Calculated properties

We ran mBJ on tetragonal GaBP2 (space group #115) and found that its average electron effective mass is 0.28 mₑ.

When AlCoCu2 (space group P4mm) is calculated with DFT-PBE, the magnetic moment is 0.04 μ_B/atom.

Experiment gives W (Im-3m) a product of resistivity and mean free path of 10.1 10⁻¹⁶ Ω m² (film, by Fuchs' model, Fuchs-Sondheimer fit of resistivity against thickness). Experiment gives unstrained W (Im-3m) a plasma energy of 6.2 eV (295 K, Drude fit), a plasma energy of 6.41 eV (Drude fit by eye to infrared optical constants) and a plasma energy of 6.4 eV. When cubic W (space group #229) (-3% biaxial strain in the (001) plane) is calculated with DFT (LDA), the DOS within ~0.2 eV of EF is 0.495 states/eV per atom, the Fermi-surface average of vF is 8.589 10⁵ m/s, the polarization-averaged intraband plasma energy is 8.489 eV, the ħω_p,ab is 8.577 eV, the intraband plasma frequency ωp (E ∥ c) is 8.309 eV and the ρ0λ averaged over transport directions is 6.693 10⁻¹⁶ Ω m².

As measured, unstrained ScSe (Fm-3m) has a volume of 20.09 Å³/atom (diffraction). We ran SevenNet-l3i5 (machine-learned potential) on rock-salt ScSe (space group Fm-3m) (-0.75% uniaxial strain along [110]) and found that its average volume per atom is 20.5 Å3/atom.

When KMgF3 (Pm-3m) is measured, a = 4.01 Å (E2_1 (perovskite type)) and the density is 3.15 g/cm³ (perovskite). We ran DFT (r2SCAN) on perovskite KMgF3 and found that its length of lattice vector a is 3.970 angstrom, its mass density is 3.194 g/cm^3, its mean nearest-neighbour (NN) spacing is 2.150 angstrom and its average distance from Mg to its 6 nearest neighbors is 1.985 angstrom.

When MoP (P-6m2) at ambient pressure is measured, the volume is 14.35 Å³/atom (diffraction). When hexagonal MoP (at 4 GPa) is calculated with AM05, the average volume per atom is 13.8 Å3/atom.

When TaVC2 (space group P-6m2) is calculated with DFT (LDA), the DOS within ~0.2 eV of EF is 0.561 states/eV per atom and the Fermi-surface average of vF is 4.543 10⁵ m/s.

We ran DFT-PBEsol on B2 AlIr (space group #221) (remark: without LO-TO splitting) and found that its maximum zone-center phonon frequency (no LO-TO splitting) is 294 cm-1.

We ran DFT-PBE on CuAu-ordered GaAlAs2 (+1.6% uniaxial strain along [001]) and found that its reciprocal of the direction-averaged inverse hole effective mass is 0.149 mₑ.

We ran DFT-PBEsol on Ti3Ni2 (space group P-3m1) and found that its ΔHf is -0.14 eV per atom.

We ran PBE+rVV10L on CsCl-type ScCd and found that its calculated VBM–CBM gap is 0.00 eV.

In the lab, Ni3Sn (P63/mmc) shows a formation enthalpy of -97.3 kJ/mol (298 K). When Cu3Au-type Ni3Sn is calculated with DFT (r2SCAN), the ΔHf is -0.15 eV per atom.

Measurements on AlN (P63mc) find a band gap of 5.9 eV. We ran GW (G0W0 from PBE) on w-AlN and found that its calculated min. direct gap is 5.652 eV.

Measurements on Ga2AlN3 (alloy, P63mc) find a band gap of 4.09 eV (film, photoluminescence peak). We ran hybrid DFT (HSE06) on trigonal Ga2AlN3 (space group #164) and found that its calculated VBM–CBM gap is 3.02 eV.

We ran DFT-PBEsol on D022-TiGa3 (space group #139) (+1% biaxial strain in the (001) plane) and found that its strain perpendicular to the (001) plane is -0.513 %.

In experiments on KH (Fm-3m), the bulk modulus is 15.6 GPa (powder, high-pressure X-ray diffraction). When NaCl-type KH is calculated with DFT-PBE, the bulk modulus is 14 GPa.